How well do first-principles methods describe Bi2Te3 (R-3m)?

### C33
| source | value | notes |
|---|---|---|
| DFT-LDA | 56.52 GPa | calculated |
| PET-OMat-S+D3(BJ) (machine-learned potential) | 54.11 GPa | calculated |
| GFN1-xTB (tight binding) | 80.08 GPa | calculated |
| SevenNet-l3i5+D3(BJ) (machine-learned potential) | 45.16 GPa | calculated |
| MACE-MPA-0+D3(BJ) (machine-learned potential) | 52.44 GPa | calculated |
| r2SCAN+D4 | 29.2 GPa | calculated |
| PBE+D3(BJ) | 50.48 GPa | calculated |
| revPBE+D3(BJ) | 54.12 GPa | calculated |
| PET-MAD-S 1.6+D3(BJ) (machine-learned potential) | 36.05 GPa | calculated |
| expt. | 47.68 GPa | single crystal, 300 K |
| expt. | 52 GPa | Brillouin scattering near the c axis |
| expt. | 47.7 GPa | 280 K, ultrasound |

### Shear modulus
| source | value | notes |
|---|---|---|
| GFN1-xTB (tight binding) | 18.53 GPa | calculated |
| SevenNet-l3i5+D3(BJ) (machine-learned potential) | 16.18 GPa | calculated |
| DFT-LDA | 25.93 GPa | calculated |
| PBE+D3(BJ) | 23.5 GPa | calculated |
| PET-OMat-S+D3(BJ) (machine-learned potential) | 17.72 GPa | calculated |
| revPBE+D3(BJ) | 26.86 GPa | calculated |
| PET-MAD-S 1.6+D3(BJ) (machine-learned potential) | 15.73 GPa | calculated |
| MACE-MPA-0+D3(BJ) (machine-learned potential) | 18.29 GPa | calculated |
| r2SCAN+D4 | 17.43 GPa | calculated |
| DFT (PBEsol) | 21 GPa | calculated |
| expt. | 18 GPa | polycrystal, 300 K, resonant ultrasound |

### Electron mass
| source | value | notes |
|---|---|---|
| r2SCAN+rVV10 | 0.121 m_e | calculated |
| r2SCAN+D3(BJ) | 0.109 m_e | calculated |
| r2SCAN+D4 | 0.126 m_e | calculated |
| HSE06 with spin-orbit coupling where it matters, over all directions | 0.12 m_e | calculated |
| GLLB-SC | 0.111 m_e | calculated |
| revPBE+D3(BJ) | 0.096 m_e | calculated |
| expt. | 0.58 m_e | tetradymite, density-of-states |

### Band gap
| source | value | notes |
|---|---|---|
| HSE03 | 0.45 eV | calculated |
| AM05 | 0.23 eV | calculated |
| HSE06@PBE | 0.53 eV | calculated |
| GW (G0W0@PBEsol) | 0.46 eV | calculated |
| HSE06 hybrid DFT | 0.56 eV | calculated |
| MGGAC | 0.00 eV | calculated |
| DFT-LDA | 0.18 eV | calculated |
| PBEsol0 | 1.07 eV | calculated |
| PBE+D3(BJ) | 0.25 eV | calculated |
| revPBE | 0.30 eV | calculated |
| GW (G0W0@PBE) | 0.48 eV | calculated |
| mBJ | 0.53 eV | calculated |
| DFT (PBEsol) | 0.20 eV | calculated |
| PBE0 | 1.06 eV | calculated |
| expt. | 0.15 eV | 0 K |
| expt. | 0.13 eV | trigonal |
| expt. | 0.14 eV | rhombohedral, ceramic, 300 K, FTIR optical absorption |
| expt. | 0.14 eV | 298 K, indirect |

### Formation energy
| source | value | notes |
|---|---|---|
| MACE-MPA-0+D3(BJ) (machine-learned potential) | -0.254 eV/atom | calculated |
| r2SCAN+rVV10 | -0.243 eV/atom | calculated |
| HSE06+D3 | -0.258 eV/atom | calculated |
| DFT (PBE) | -0.24 eV/atom | calculated |
| PBE+D3(BJ) | -0.231 eV/atom | calculated |
| SevenNet-0+D3(BJ) (machine-learned potential) | -0.252 eV/atom | calculated |
| DFT-LDA | -0.207 eV/atom | calculated |
| PBE+D4 | -0.233 eV/atom | calculated |
| PET-OMAD-S (machine-learned potential) | -0.017 eV/atom | calculated |
| SevenNet-l3i5+D3(BJ) (machine-learned potential) | -0.25 eV/atom | calculated |
| r2SCAN meta-GGA | 0.037 eV/atom | calculated |
| PBE+D3 | -0.241 eV/atom | calculated |
| PET-OMat-S+D3(BJ) (machine-learned potential) | -0.224 eV/atom | calculated |
| DFT (PBEsol) | -0.222 eV/atom | calculated |
| expt. | -77.4 kJ/mol, or -0.16 eV/atom | formation enthalpy, 298 K |

### Lattice constant a
| source | value | notes |
|---|---|---|
| r2SCAN meta-GGA | 4.437 Å | calculated |
| PBE+D3(BJ) | 4.386 Å | calculated |
| expt. | 4.38 Å | - |

### Lattice constant c
| source | value | notes |
|---|---|---|
| PBE+D3(BJ) | 30.25 Å | calculated |
| r2SCAN meta-GGA | 29.57 Å | calculated |
| expt. | 30.45 Å | tetradymite, 298 K |
| expt. | 30.36 Å | trigonal, layered |

### Young's modulus
| source | value | notes |
|---|---|---|
| DFT (PBEsol) | 53 GPa | calculated |
| MACE-MPA-0+D3(BJ) (machine-learned potential) | 47.61 GPa | calculated |
| PBE+D3(BJ) | 58.54 GPa | calculated |
| GFN1-xTB (tight binding) | 50.65 GPa | calculated |
| PET-MAD-S 1.6+D3(BJ) (machine-learned potential) | 39.79 GPa | calculated |
| PET-OMat-S+D3(BJ) (machine-learned potential) | 46.5 GPa | calculated |
| revPBE+D3(BJ) | 66.25 GPa | calculated |
| SevenNet-l3i5+D3(BJ) (machine-learned potential) | 42.23 GPa | calculated |
| DFT-LDA | 65.15 GPa | calculated |
| r2SCAN+D4 | 43.22 GPa | calculated |
| expt. | 32.4 GPa | single crystal, bulk, nanoindentation |
| expt. | 32 GPa | - |
| expt. | 47 GPa | polycrystal, 300 K, resonant ultrasound |

### Highest zone-center phonon (calculated without LO-TO splitting)
| source | value | notes |
|---|---|---|
| PET-OMat-S+D3(BJ) (machine-learned potential) | 144.8 cm⁻¹ | calculated |
| GFN1-xTB (tight binding) | 175.6 cm⁻¹ | calculated |
| PBE+D3 | 140.4 cm⁻¹ | calculated |
| DFT-LDA | 141.1 cm⁻¹ | calculated |
| PET-OMAD-S+D3(BJ) (machine-learned potential) | 137.7 cm⁻¹ | calculated |
| PBE+D4 | 142.3 cm⁻¹ | calculated |
| MACE-MPA-0+D3(BJ) (machine-learned potential) | 156 cm⁻¹ | calculated |
| PBE+D3(BJ) | 140.8 cm⁻¹ | calculated |
| rev-vdW-DF2 | 138.4 cm⁻¹ | calculated |
| DFT (PBE) | 137 cm⁻¹ | calculated |
| expt. | 138.7 cm⁻¹ | rhombohedral tetradymite-type, single crystal, 15 K, polarized Raman |
| expt. | 134 cm⁻¹ | single crystal, 298 K, A1g Raman mode, bulk, Raman spectroscopy |
| expt. | 133 cm⁻¹ | rhombohedral, 300 K, Raman |

### C11
| source | value | notes |
|---|---|---|
| PBE+D3(BJ) | 75.12 GPa | calculated |
| r2SCAN+D4 | 68.66 GPa | calculated |
| SevenNet-l3i5+D3(BJ) (machine-learned potential) | 61.03 GPa | calculated |
| PET-OMat-S+D3(BJ) (machine-learned potential) | 66.79 GPa | calculated |
| PET-MAD-S 1.6+D3(BJ) (machine-learned potential) | 56.44 GPa | calculated |
| DFT-LDA | 85.49 GPa | calculated |
| MACE-MPA-0+D3(BJ) (machine-learned potential) | 68.95 GPa | calculated |
| GFN1-xTB (tight binding) | 90.39 GPa | calculated |
| revPBE+D3(BJ) | 83.83 GPa | calculated |
| expt. | 68.47 GPa | single crystal, 300 K, sound velocity |
| expt. | 68.5 GPa | 280 K, ultrasound |